First-principles data

LiAg₄Zn₄ (I4/mmm, no. 139) / GGA-PBEsol / bulk modulus 97 GPa
LiIrNiGa (F4̄3m, no. 216), lattice parameters set to MgIrNiGa values / GGA-PBEsol / magnetic moment 0.0 μB per atom
Ga₃Al₂N₄P (R3m, no. 160), under 9 GPa pressure / r²SCAN / change in volume -4.979 %
Sb₂Ga₂S₅Se (C2, no. 5) / SCAN / volume 25 Å³ per atom
CsGeTaS5 (P-1), +3.6% biaxial strain in the (001) plane / GLLB-SC / electron effective mass 0.65 electron masses
TiIr₇ (Fm3̄m, no. 225) / DFT-LDA / formation energy -0.4 eV per atom
La₂YScO₆ (P6̄m2, no. 187), under uniaxial strain of -1% in the [0001] direction / GGA-PBEsol / theoretical smallest direct gap 1.597 eV
Sc₄Sb₂SiP (P3̄m1, no. 164) / HSE / formation energy -1.1 eV per atom
CsKH₂Cl₄ (I422, no. 97) / SCAN / theoretical smallest direct gap 6.061 eV
Zr₂Mo₂C₃ (R3̄m, no. 166) / PET-OMat-S (machine-learned potential) (remark: without LO-TO splitting) / highest zone-center phonon 605 cm⁻¹
LaCsSeTe (R3m, no. 160) / r²SCAN / elastic constant C13 18.71 GPa / elastic constant C33 50.43 GPa / elastic constant C44 17.57 GPa / Poisson's ratio (Hill average) 0.264 / longitudinal speed of sound in a polycrystal 3.226 km/s / transverse speed of sound in a polycrystal 1.828 km/s
RuNi3Cu4 (Cmm2) / MACE-MPA-0 (machine-learned potential) (remark: without LO-TO splitting) / highest zone-center phonon 252 cm⁻¹
WPd₂NiGe₂ (P4̄m2, no. 115) / rMS-RPBEl / density of states within about 0.2 eV of the Fermi level 1.006 states/eV per atom
BaMgTe₂ (P4/mmm, no. 123) / SCAN / volume 37 Å³ per atom
MnAt₂ (C2/m, no. 12) / r2SCAN+rVV10 / volume 36 Å³ per atom
Co₂AuSn₄ (R3̄m, no. 166) / DFT-LDA / theoretical band gap 0.0 eV
CsLiCdSe₂ (Cm, no. 8) / HSE / density 4.647 g/cm³ / mean distance to the nearest neighbour 2.837 Å / lattice constant a 12.54 Å / lattice constant b 12.54 Å / lattice constant c 8.094 Å / β of the conventional cell 112.8 °
Ni₅Si (P6̄2m, no. 189) / DFT-LDA / formation energy -0.3 eV per atom
1T-TiSe2 (P-3m1), -0.75% uniaxial strain along [1-100] / HSE06+D3(BJ) / theoretical band gap 0.0 eV; vs experimental value: unstrained TiSe2 (1T, normal state (1x1x1), P-3m1): band gap = 0.08 eV (300 K, ARPES)
Cs₂SCl₂Br₄ (I4/mmm, no. 139) / GGA-PBEsol (remark: doubtful) / hole mass (harmonic mean over directions) 0.955 m_e
Nb₃Pd₄Si₄ (Immm, no. 71) / r²SCAN / bulk modulus 188 GPa
HfTiAg (P4/mmm) / HSE / density of states within about 0.2 eV of the Fermi level 0.302 states/eV per atom
YZrNO₂ (I2₁2₁2₁, no. 24) / GGA-PBEsol / hole mass (harmonic mean over directions) 1.026 m_e
Cs₂SiS₃ (C2/m, no. 12), under uniaxial strain of +1% in the [100] direction / HSE / longest distance from S to its first shell of neighbours 2.198 Å / mean transverse strain -0.219 %
L12 PdCu₃ (Pm3̄m, no. 221), uniaxially strained by +2% along [001], zero transverse strain / r²SCAN / mean distance to the nearest neighbour 2.600 Å / shortest distance from Pd to its first shell of neighbours 2.600 Å / longest distance from Pd to its first shell of neighbours 2.626 Å
Cs₃RbOBr₂ (Immm, no. 71) / TASK / theoretical smallest direct gap 3.156 eV
Ba₂Se₃ (P1̄, no. 2) / r2SCANh / volume 34 Å³ per atom
NaZnAs (P63/mmc) / GGA-PBEsol / electron effective mass 0.05 electron masses
In₂Ga₃P₄As (Cm, no. 8) / GGA-PBEsol / volume 23 Å³ per atom
CS₂ (P4₂/mnm, no. 136) / HSE06+D3 / volume 31 Å³ per atom
Rh₂₁CoPt₂ (Immm, no. 71) / r²SCAN / formation energy 0.0 eV per atom
CsRbNa2Cd2O4 (C2), +2.4% biaxial strain in the (001) plane / r²SCAN / longest distance from Cd to its first shell of neighbours 2.257 Å / strain normal to the (001) plane -2.101 %